First-principles data

Q: What does r2SCAN give for Ra2PtThO6 [Fm-3m, No. 225]?
A: The energy above hull is 0.0 meV/atom, the cohesive energy is 5.82 eV/atom, the density is 10.13 g/cm³ and the formation energy with spin-orbit coupling is -2.674 eV/atom.

Q: What does HSE06 give for YbCrTeO6 [P-31c, No. 163]?
A: The calculated least direct gap is 3.61 eV.

Q: What does r2SCAN+rVV10 shifted to the HSE06 gap give for YPoBr [Pmmn, No. 59]?
A: The calculated onset above band gap is 0.93 eV, the onset of direct absorption at 10 per μm is 2.64 eV, the direct absorption at 589 nm is 0.047 per μm and the efficiency of an ideal solar cell 0.5 μm thick by direct absorption is 8.6 %.

Q: What does r2SCAN+U give for AgFeGe2O6 [C2/c, No. 15]?
A: The nearest neighbours (Ge–O) is 1.73 Å, the nearest neighbours (Fe–O) is 1.94 Å and the nearest neighbours (Ag–O) is 2.45 Å.

Q: What does r2SCAN give for Ba2Ir2In [Immm]?
A: The electrons per atom (filled shells, In 5p) is 2.4 and the band centre from the Fermi level (filled shells, In 5p) is -2.45 eV.

Q: What does r2SCAN shifted to the HSE06 gap give for double perovskite barium calcium tungsten oxide [Fm-3m, No. 225]?
A: The refractive index at long wavelengths is 2.05, the electronic permittivity is 4.20, the refractive index at 589 nm is 2.10, the Abbe number is 28, the onset of direct absorption at 1 per μm is 4.68 eV and the calculated onset above band gap is 0.41 eV.

Q: What does r2SCAN give for CoRuGaGe [F-43m]?
A: The electrons per atom (filled shells, Co 3d) is 8.0, the band centre from the Fermi level (filled shells, Co 3d) is -2.00 eV, the electrons per atom (filled shells, Ru 4d) is 7.6, the band centre from the Fermi level (filled shells, Ru 4d) is -2.84 eV, the electrons per atom (filled shells, Ga 4s) is 1.1 and the band centre from the Fermi level (filled shells, Ga 4s) is -7.95 eV.

Task: estimate the r2SCAN result for Ta4GaGeC2 [P-6m2, No. 187].
Answer: field gradient Vzz (Ga) -12.8 ×10²¹ V/m², field gradient's asymmetry (Ga) 0.00, quadrupole coupling size (Ga) 53.1 MHz, highest NQR line (Ga) 26.5 MHz, field gradient Vzz (Ge) -11.6 ×10²¹ V/m² and field gradient's asymmetry (Ge) 0.00

Q: What does r2SCAN+rVV10 give for ZrTeS [R3m, No. 160]?
A: The mean Bader basin volume (Zr) is 13.7 Å³, the mean Bader basin volume (Te) is 38.6 Å³ and the mean Bader basin volume (S) is 30.2 Å³.

Task: estimate the r2SCAN result for Ta3Nb6Mo [P2_1/m, No. 11].
Answer: volume 17.8 Å³/atom

Q: What does r2SCAN give for TiPd3Zn2 [P4/mmm, No. 123]?
A: The field gradient Vzz (Ti) is 0.36 ×10²¹ V/m², the field gradient's asymmetry (Ti) is 0.00, the quadrupole coupling size (Ti) is 2.18 MHz, the highest NQR line (Ti) is 0.467 MHz, the field gradient Vzz (Zn) is -0.92 ×10²¹ V/m² and the field gradient's asymmetry (Zn) is 0.00.

Q: What does r2SCAN give for Sc5ZrSn3 [P6_3/mcm, No. 193]?
A: The states at the Fermi level per eV per atom of its element (Sc 3d) is 0.74, the states at the Fermi level per eV per atom of its element (Zr 4d) is 1.18, the states at the Fermi level per eV per atom of its element (Sn 5s) is 0.010 and the states at the Fermi level per eV per atom of its element (Sn 5p) is 0.090.

Task: estimate the r2SCAN+rVV10 result for TlTaBr6 [C2/c, No. 15].
Answer: electron density of states mass 1.5 m_e, effective density of conduction states at 300 K 4.8e+19 per cm³, distance to the next conduction band 0.14 eV, hole mass 1.6 m_e, hole density of states mass 1.8 m_e and effective density of valence states at 300 K 6e+19 per cm³

Q: What does r2SCAN+rVV10 give for C14H20O2 [P-1, No. 2]?
A: The formation energy is -0.23 eV/atom.

Q: What does r2SCAN+rVV10 give for (NH4)4P4S8·2H2O [Pbam, No. 55]?
A: The energy above hull is 14 meV/atom, the cohesive energy is 3.41 eV/atom and the density is 1.65 g/cm³.

Q: What does r2SCAN+rVV10 give for α-MnTe [P63/mmc]?
A: The shear modulus is 26.8 GPa, the Young's modulus is 69.5 GPa, the Poisson ratio is 0.29, the density is 6.31 g/cm³, the hydrostatic bulk modulus is 56.5 GPa and the universal anisotropy index is 0.01.
In the lab, MnTe (P63/mmc) shows a density of 6 g/cm³ (hexagonal, 298 K) and a bulk modulus of 54 GPa. In the lab, MnTe (F-43m) shows a Young's modulus of 34 GPa (film, nanoindentation on the).

Task: estimate the r2SCAN+rVV10 result for K4PtP2S8 [P-1, No. 2].
Answer: hole mass (at 6° from b) 2.6 m_e, hole mass (at 8° from c) 4.9 m_e and hole mass (at 7° from the normal to the bc plane) 13 m_e

Task: estimate the r2SCAN result for Pd3PtCu3 [R-3].
Answer: plasma frequency 3.64 eV, rms Fermi velocity 2.79 ×10⁵ m/s, resistivity times mean free path 13.2 ×10⁻¹⁶ Ω m², lowest plasma frequency 3.32 eV, highest plasma frequency 4.20 eV and resistivity times mean free path along best axis 9.97 ×10⁻¹⁶ Ω m²

Q: What does r2SCAN+U give for FeCrF6 [R-3, No. 148]?
A: The mean spins with what they induce (Fe) is 5 μB and the mean spins with what they induce (Cr) is 3 μB.

Q: What does r2SCAN give for Nd3BeCrS7 [P6_3, No. 173]?
A: The mean spins with what they induce (Cr) is 2.88 μB.

Q: What does r2SCAN+U give for Bi2NiPtO6 [R3, No. 146]?
A: The hole mass (in the ab plane) is 2.0 m_e and the hole mass (along c) is 7.1 m_e.

Q: What does r2SCAN give for YAgHgCd [F-43m, No. 216]?
A: The interband ε2 (0.5 eV) is 20, the interband ε2 (0.75 eV) is 35, the interband ε2 (1 eV) is 33, the interband ε2 (1.25 eV) is 28, the interband ε2 (1.5 eV) is 33 and the interband ε2 (2 eV) is 12.

Q: What does r2SCAN give for Ti2V4Al3C3 [C2/c, No. 15]?
A: The bulk modulus is 175 GPa.

Task: estimate the r2SCAN + spin-orbit coupling result for Rb6H4S [Cmcm].
Answer: valence spin splitting 0.00 meV, valence spin splitting coefficient α 0.00 eV Å, conduction spin splitting 0.00 meV and conduction spin splitting coefficient α 0.00 eV Å

Task: estimate the r2SCAN+U result for AcFeTeO6 [P-31c, No. 163].
Answer: formation energy -2.22 eV/atom

Q: What does r2SCAN+rVV10 give for Y5Ga2Bi2 [Cmce]?
A: The mean Bader basin volume (Y) is 18.0 Å³, the mean Bader basin volume (Ga) is 33.4 Å³ and the mean Bader basin volume (Bi) is 44.3 Å³.

Task: estimate the r2SCAN result for BaCa4 [R-3m].
Answer: resistivity times mean free path along worst axis 57.6 ×10⁻¹⁶ Ω m²

Task: estimate the r2SCAN shifted to the HSE06 gap result for Ba3Ca2Si2N6 [C2/c].
Answer: refractive index at long wavelengths 2.26, electronic permittivity 5.12, refractive index at 589 nm 2.38, birefringence at long wavelengths 0.041, birefringence at 589 nm 0.067 and Abbe number 13

Task: estimate the r2SCAN+U+rVV10 result for RbPbVBr6 [C2, No. 5].
Answer: formation energy -1.22 eV/atom

Task: estimate the r2SCAN result for ordered SrPdGa0.5Al0.5 [Ibam, No. 72].
Answer: field gradient Vzz (Sr) 1.84 ×10²¹ V/m², field gradient's asymmetry (Sr) 0.05, quadrupole coupling size (Sr) 13.5 MHz, highest NQR line (Sr) 2.26 MHz, field gradient Vzz (Pd) 1.08 ×10²¹ V/m² and field gradient's asymmetry (Pd) 0.20

Q: What does r2SCAN give for La2Ni3IrSb4 [P-4m2, No. 115]?
A: The plasma frequency is 3.40 eV, the rms Fermi velocity is 4.40 ×10⁵ m/s, the resistivity times mean free path is 20.7 ×10⁻¹⁶ Ω m², the lowest plasma frequency is 2.83 eV, the highest plasma frequency is 3.65 eV and the resistivity times mean free path along best axis is 17.2 ×10⁻¹⁶ Ω m².

Task: estimate the r2SCAN result for Ca3NpN4 [I4/mmm].
Answer: mean Bader basin volume (Ca) 12.1 Å³, mean Bader basin volume (Np) 15.9 Å³ and mean Bader basin volume (N) 16.1 Å³